Ca3Pd2As4 (C2/m), neutral Ca vacancy (site 1 of 2), 36-atom cell, from the pure elements by HSE06 (remark: doubtful: it includes the strain energy of another functional's geometry) => formation enthalpy 3.71 eV
Ta2NbW5Ge2Si14 (P4mm), far pair by r2SCAN => minimum Nb–Nb separation 6.492 angstrom
Ag₅Cu (1 1 0) (P4/mmm), 8.1 Å film by PET-OMat-S (machine-learned potential) => surface energy σ 0.84 J/m^2
Cu₆InSi (Pmm2), neutral In vacancy (VIn), 32-atom cell, from the pure elements by PBEsol => formation enthalpy 1.50 eV
TiIr4Zn2Ga (P4/mmm), neutral Ti-on-Ir antisite, 32-atom cell by SG4 => D(E) averaged from about 0.4 eV below to about 0.4 eV above E_F 0.316 states/eV per atom
Mg₂SeI₂ (R3̄m), free-standing 2D crystal, 2 layers by rMS-RPBEl => average electron effective mass 0.31 m₀
MoPt2Cu (Cmmm) by optPBE-vdW => D(E) averaged from about 0.4 eV below to about 0.4 eV above E_F 0.629 states/eV per atom
Ta₅WAl₂C₄ (P3̄m1), neutral W antisite on the Ta site (WTa) (site 3 of 3), 48-atom cell by vdW-DF-cx => D(E) averaged from about 0.4 eV below to about 0.4 eV above E_F 0.333 states/eV per atom
FrGaP (Immm), neutral Fr vacancy, 30-atom cell by r2SCAN => mean outward NN displacement Δr around the defect -0.021 angstrom, maximum atomic displacement in the host lattice 0.429 angstrom
PdZnIn4 (P4/mmm), (101) surface, 11.1 Å film by PET-OMat-S (machine-learned potential) => surface energy σ 0.47 J/m^2
titanium trisulfide (Cmcm) by HISS => computed min. direct gap 1.356 eV, m_h* (harmonic average over directions) 0.588 m₀; vs measured: TiS3 (P21/m): band gap 1.3 eV, hole mass 0.37 m_e (along a, nano-ARPES)
VMo₂S₄ (P1̄), substitutional Ti impurity at the vanadium site (Ti_V), 1 in 4 by MACE-MPA-0 (machine-learned potential) => substitutional energy -0.99 eV
MnIrCoAl (F4̄3m), neutral Ir vacancy (VIr), 32-atom cell by r2SCAN => D(E) averaged from about 0.4 eV below to about 0.4 eV above E_F 0.680 states/eV per atom, DOS spin polarization near E_F -8.07 %, net spin magnetization integrated over the cell 36.6 μB, maximum atom-resolved spin moment 3.583 μB
Sr2Ni3RuGe4 (C222) by MACE-MPA-0 (machine-learned potential) => bulk modulus K 64 GPa
TiTa2Ru6Al3 (P-3m1), neutral Ru vacancy (next to 4 Al, 1 Ta and 3 Ti), 36-atom cell by PBEsol => D(E) averaged from about 0.4 eV below to about 0.4 eV above E_F 0.435 states/eV per atom
NbNiSn (1 1 0) (F4̄3m), 12.6 Å film by r2SCAN => mean nearest-neighbour distance 2.532 angstrom, distance between the top and bottom atomic planes of the slab 11.06 angstrom, closest atom–atom distance 2.404 angstrom
ordered AlAs₀.₄Sb₀.₆ (R3m), neutral Al vacancy (VAl) (site 1 of 5), 40-atom cell by r2SCAN => mean outward NN displacement Δr around the defect -0.225 angstrom, maximum atomic displacement in the host lattice 0.264 angstrom
MnCoPd₂Ni₆ (C2) by r2SCAN (remark: doubtful: it includes the strain energy of another functional's geometry) => mixing energy relative to CoPdNi₃ and MnPdNi₃ in the Imm2 structure -6.812 meV per atom
CdSiSbAs (I212121) by GLLB-SC => m_h* (harmonic average over directions) 0.102 m₀
TiMoAl₄ (I4̄m2), neutral Mo vacancy (VMo), 48-atom cell by r2SCAN+SOC => D(E) averaged from about 0.4 eV below to about 0.4 eV above E_F 0.510 states/eV per atom
Mo₃SnS₇Te (P3m1), substitutional Sc impurity at the Mo site (ScMo) (site 1 of 3), 1 in 9 by HSE06 => D(E) averaged from about 0.4 eV below to about 0.4 eV above E_F 0.096 states/eV per atom
Pd₇Au₅ (C2/m) by MACE-MPA-0 (machine-learned potential) (remark: without LO-TO splitting) => top zone-centre optical mode 172 cm⁻¹
silicon monotelluride (R3̄m) by r2SCAN-L => D(E) averaged from about 0.2 eV below to about 0.2 eV above E_F 0.110 states/eV per atom
rock salt lead(II) telluride, substitutional Li impurity at the Pb site (LiPb), 1 in 16 by PBEsol => substitutional energy -0.33 eV